Computed values

Crystal	Symmetry	System	Functional	Remark	Magnetic moment [μB per atom]	measured
MnFe2Pt2Pd	P4/mmm	-	DFT-PBEsol	-	1.75	-
actinium chromium aluminum oxide Ac2CrAlO6	P4/mmm	-	DFT-r2SCAN	not the ground state	0.30	-
V2Ti2O7	Fd-3m	-	DFT (LDA)	-	0.36	-
Ru3PtNi2 intermetallic	P3m1	-	DFT-PBEsol	-	0.18	-
MgMnCoPt intermetallic	P-42m	biaxially strained by +2% in the (100) plane, cell otherwise fixed	DFT-r2SCAN	-	1.33	-
V6ON5	I4/mmm	on the lattice of Nb6ON5	optB86b-vdW	-	0.12	-
L10 FePd	-	UUD spin structure	PBEsol+SOC	-	0.53	Fe0.5Pd0.5 (alloy, Fm-3m): saturation moment per atom = 1.586 μB
bismuth ruthenium iron oxide Bi2RuFeO6	P4/mmm	-	MS2	doubtful: the run may have ended in a false, metastable or unconverged electronic or spin state	0.21	-
C4H12Br4FeP	F-43m	under biaxial strain of +2% in the (001) plane	HSE06+D3	-	0.23	-
LaCmBr3Cl3	P-6	-1.5% strain applied along the [11-20] axis	DFT-r2SCAN	-	0.88	-
Sr2CoN2O8	C2/m	at 2 GPa	DFT-PBEsol	-	0.08	-
ScHfIrCo	F-43m	+1% biaxial strain in the (110) plane	MS-PBEl	-	0.26	-